{"formula": "SnPtTe", "sg": "Pca21, No. 29", "xc": "PET-OMAD-S (machine-learned potential)", "volume [Å3/atom]": 23}
{"formula": "B2 InRh", "case": "Pb at the In position (Pb_In), sublattice concentration 1/16", "xc": "PBEsol+DMFT", "largest persistent d-electron local moment in the paramagnet [Bohr magnetons]": 0.105, "maximum instantaneous local moment of a d shell [Bohr magnetons]": 1.140}
{"formula": "Hg2CdS2Se", "sg": "Cmc21, No. 36", "case": "P at the S position (P_S), sublattice concentration 1/12", "xc": "HSE06", "theoretical max. energy gap near E_F [eV]": 0.672, "theoretical energy gap between occupied and unoccupied states [eV]": 0.000}
{"formula": "Fe12Nb3Ta", "sg": "Im-3m, No. 229", "xc": "PBEsol", "magnetization M [μB per atom]": 0.7}
{"formula": "Ta3Ti2Ge3", "sg": "P63/mcm, No. 193", "case": "neutral antisite Ti on the Ta sublattice (Ti_Ta), supercell size: 32 atoms", "xc": "LAK", "remark": "doubtful: the cells may differ in a second way, such as a distortion that only some of them made, so their differences needn't come from the stated change", "near-Fermi-level density of states (DOS, window half-width ≈ 0.4 eV) [states/eV per atom]": 0.606}
{"formula": "AuLa2P2O (1 1 0) surface", "sg": "C2/m, No. 12", "case": "d_slab = 11.9 Å", "xc": "r²SCAN+D3(BJ)", "surface formation energy [J/m2]": 1.4}
{"formula": "PtPdAgB", "sg": "R3m", "case": "(11-20) surface, 6.1 Å film", "xc": "PBEsol", "WF [eV]": 4.9}
{"formula": "BiZnTi6", "sg": "P-6m2, No. 187", "xc": "MN15-L", "near-Fermi-level density of states (DOS, window half-width ≈ 0.4 eV) [states/eV per atom]": 1.039}
{"formula": "delafossite GaAgO2", "sg": "R-3m, No. 166", "case": "Fe at the Ga position (Fe_Ga), sublattice concentration 1/13", "xc": "OFR2", "total magnetization of the cell [Bohr magnetons]": 1, "maximum local spin moment [Bohr magnetons]": 1.040}
{"formula": "PtPd7Zr4Mg4", "sg": "Cm, No. 8", "xc": "SevenNet-l3i5 (machine-learned potential)", "formation energy from the elements [eV/atom]": -0.7}
{"formula": "Nb2TiZrI12", "sg": "C2/m, No. 12", "xc": "r²SCAN+D3(BJ)", "maximum local spin moment [Bohr magnetons]": 0.925, "mixing energy relative to ZrNbI6 and TiNbI6 in the P-31m structure [meV atom⁻¹]": 2.229}
{"formula": "CdAl7In6Mg2Sr4", "sg": "P-42m, No. 111", "case": "far configuration", "xc": "r2SCAN", "remark": "doubtful", "energy change ΔE on forming the pair from isolated defects [eV]": 0.123}
{"formula": "CoCu5Al", "sg": "R3m", "xc": "EAM (force field)", "compression modulus [GPa]": 98}
{"formula": "Ir2Rh2Zn2AlIn", "sg": "P-42m", "xc": "LDA", "remark": "doubtful: it includes the strain energy of another functional's geometry", "formation energy from the elements [eV/atom]": -0.5}
{"formula": "BaAgHgGa3", "sg": "P63/mmc", "xc": "PET-MAD-S 1.6 (machine-learned potential)", "volume [Å3/atom]": 23}
{"formula": "ZnHg3Se4 (1 0 0) surface", "sg": "I-42m, No. 121", "case": "d_slab = 6.0 Å", "xc": "HSE06", "theoretical bandgap energy [eV]": 2.0}
{"formula": "2H-AlCuO2", "case": "Ti at the Al position (Ti_Al), sublattice concentration 1/18", "xc": "PET-OMat-S (machine-learned potential)", "energy of substitution [eV]": 0.9}
{"formula": "wurtzite-derived MoZn3N4", "case": "Hg at the Zn position (Hg_Zn) (site 2 of 2), sublattice concentration 1/12", "xc": "r2SCAN", "unit cell dimension a [Å]": 6.527, "cell parameter along the b axis [Å]": 5.667, "lattice constant c [Å]": 5.352, "mean dopant-site bond length (CN = 4) [Å]": 2.254, "lattice volume change on a per-atom basis [%]": 2.293}
{"formula": "GaFe5Ti4 (1 1 0) surface", "sg": "P4/mmm, No. 123", "case": "d_slab = 8.2 Å", "xc": "PBEsol", "surface formation energy [J/m2]": 2.7}
{"formula": "ReRb2Cl6 (1 1 1) surface", "sg": "Fm-3m, No. 225", "case": "d_slab = 17.2 Å", "xc": "r²SCAN+D3(BJ)", "remark": "not the ground state", "magnetization M [μB per atom]": 0.3}
{"formula": "Al2PdTi3", "sg": "Cmmm, No. 65", "xc": "PBEsol", "lowest q = 0 optical phonon frequency ν_opt (minus sign if imaginary) [cm⁻¹]": 129.7}
{"formula": "Zr3Ta3NiGe2", "sg": "P-62m", "xc": "OFR2", "near-Fermi-level density of states (DOS, window half-width ≈ 0.4 eV) [states/eV per atom]": 0.605}
{"formula": "P", "sg": "Amm2, No. 38", "xc": "HSE06+D3(BJ)", "theoretical max. energy gap near E_F [eV]": 1.524, "theoretical energy gap between occupied and unoccupied states [eV]": 1.524, "measured": "P (orthorhombic black phosphorus (A17), Cmce): band gap 0.35 eV"}
{"formula": "Al3W6NbTa2", "sg": "Immm, No. 71", "xc": "PBEsol", "Nb–neighbour distance averaged over the 8 closest atoms [Å]": 2.727}